DFT results

Within DFT (r2SCAN), LiReN2 in P63/mmc, No. 194 is found to have a formation energy of -0.67 eV per atom.

Cs2BiCuCl6 in R-3m, No. 166 was studied in r²SCAN+rVV10, where its density equals 4.34 g/cm³, its energy above competing phases equals 19 meV/atom and its cohesive energy equals 3.22 eV/atom.

Ho2LuAlS6 in R3, No. 146 was studied in r²SCAN+rVV10, where its formation energy equals -2.04 eV per atom.

Within DFT (r2SCAN), BaSc2Se4 in Cmcm, No. 63 is found to have a volume of 26.0 Å³ per atom.

Within DFT (PBE), MnNbF6 in Fm-3m is found to have a density of 3.13 g/cm³, an energy above competing phases of 24 meV/atom and a cohesive energy of 4.98 eV/atom.

Ta2W3N4 in P63/mmc, No. 194 was studied in DFT (r2SCAN), where its formation energy equals -0.71 eV per atom.

Within r²SCAN+U, Mn3Ti3O8 in C2/m, No. 12 is found to have a volume of 11.6 Å³ per atom.

cubic dicalcium silicide was studied in r²SCAN+rVV10, where its volume equals 30.3 Å³ per atom.

Within DD-r²SCANH, Na2Si2O5 (sodium disilicate) in Ccc2, No. 37 is found to have an excess of the least direct gap over the band gap by DD-r2SCANH of 0.12 eV.

Within DFT (PBE), NaLuTe2 in R-3m, No. 166 is found to have a formation energy of -1.26 eV per atom.

RbLiCd3S4 in Cm, No. 8 was studied in hybrid DFT (HSE06), where its theoretical least direct gap equals 2.63 eV.

Within r²SCAN+rVV10, Cs2KYBr6 in P21/c, No. 14 is found to have a volume of 37.0 Å³ per atom.

Within DFT (r2SCAN), O3-NaVS2 in R-3m is found to have a density of 3.19 g/cm³, an energy above competing phases of -55 meV/atom and a cohesive energy of 4.24 eV/atom.

Within r²SCAN+U, CuVF6 in P21/c, No. 14 is found to have a formation energy of -2.53 eV per atom.

ZnSiAsP in I212121 was studied in r²SCANh, where its theoretical band gap equals 1.89 eV.

SrTe2O7 in Imma, No. 74 was studied in DFT (r2SCAN), where its volume equals 13.8 Å³ per atom.

Within r²SCAN+rVV10, MnTh2S5 in C2/c, No. 15 is found to have a net magnetic moment of 0.00 μB per atom.

CdMnO3 in Fd-3m was studied in DFT (PBE), where its net magnetic moment equals 0.00 μB per atom.

RbKS in P-43m, No. 215 was studied in DFT (r2SCAN), where its formation energy equals -1.23 eV per atom.

Within r²SCAN+U, CoV2O6 (cobalt metavanadate) in I4/mmm, No. 139 is found to have a net magnetic moment of 0.00 μB per atom. When CoV2O6 (P-1) is measured, the saturation moment per atom is 0.3222 μB (powder, in a saturating field, 2 K, magnetisation isotherm).

BSCl in Amm2, No. 38 was studied in hybrid DFT (HSE06), where its theoretical least direct gap equals 3.32 eV.

LaCoPO (lanthanum cobalt oxyphosphide) in P4/nmm, No. 129 was studied in DFT (r2SCAN) (remark: the magnetic order is undecided), where its largest atomic moment equals 0.63 μB, its magnetisation equals 0.10 T, its size of the spin polarisation at Fermi level equals 35 % and its lead of parallel spins over the best other order equals 0.0 meV per magnetic atom. Experimentally, it has an ordered moment of 0.295 μB (powder, for Co, dc magnetisation in the ferromagnetic phase) and a saturation moment per atom of 0.0825 μB (tetragonal ZrCuSiAs type (1111), powder, 2 K, SQUID magnetometry).

Within r²SCAN+rVV10, PdSiO2F2 in Cmcm is found to have a volume of 13.7 Å³ per atom.

Within DFT (r2SCAN), Fe5Al8 in I-43m, No. 217 is found to have a density of 4.81 g/cm³, a cohesive energy of 4.21 eV/atom and a states at Fermi level of 0.39 per eV per atom.

Au3Cl3F4 in P-1, No. 2 was studied in r²SCAN+rVV10, where its theoretical least direct gap equals 1.80 eV.

Pb3WO6 in P21/c, No. 14 was studied in DFT (r2SCAN), where its density equals 9.75 g/cm³, its energy above competing phases equals 69 meV/atom and its cohesive energy equals 5.03 eV/atom.

Within r²SCAN+U, double perovskite Ba2NiMoO6 is found to have a spin polarisation of a current along its best direction of 0.0 %, a largest altermagnetic splitting of 0.00 eV and a mean altermagnetic splitting of 0.000 eV.

Within DFT (r2SCAN), Ni3CoO4 in Pm-3m, No. 221 is found to have a density of 6.79 g/cm³, an energy above competing phases of 40 meV/atom and a cohesive energy of 4.89 eV/atom.

Within r²SCAN+U, Mg4Ni2PtO8 in I4/mmm is found to have a net magnetic moment of 0.00 μB per atom.

Tm3Mg in Fm-3m, No. 225 was studied in DFT (PBE), where its density equals 7.79 g/cm³ and its states at Fermi level equals 1.21 per eV per atom.

Within r²SCANh, RbLiHfO3 in Cmcm, No. 63 is found to have a volume of 14.7 Å³ per atom.

spinel Lu2CdSe4 was studied in hybrid DFT (HSE06), where its theoretical band gap equals 1.51 eV.